| crystal | symmetry | case | theory | remark | computed band gap [eV] | measured |
|---|---|---|---|---|---|---|
| ordered AlP0.5Sb0.5 | P3m1, #156 | P = 2 GPa | WC | - | 0.31 | - |
| Ta2O5 | Cmmm, #65 | sheared by +4.5% between the [001] and [100] axes | HSE06 | - | 3.66 | unstrained Ta2O5 (phase not stated): band gap 3.9 eV |
| ZnYAl4 | P-3m1, #164 | at the lattice parameters of MgYAl4 | HSE12s | - | 0.00 | - |
| MgCd2SeSTe | Cm | - | RS-DDH | - | 2.17 | - |
| ZnAs2 | I4_122, #98 | - | B1WC | - | 1.10 | ZnAs2 (P21/c): band gap 0.92 eV |
| ordered In0.5Ga0.5S0.5Te0.5 | P-3m1, #164 | - | LDA (VWN) | - | 0.00 | - |
| alpha-SnS | Pnma | +1% biaxial strain in the (100) plane | PBEsol | doubtful: it relaxed to a cell whose proportions differ from the given one's by over 8% | 0.69 | unstrained SnS (orthorhombic (GeS-type, Pnma)): band gap 1.09 eV (single crystal, 300 K, optical absorption) |
| MgSb2F12 | P-1, #2 | - | DSH+SOC | - | 11.31 | - |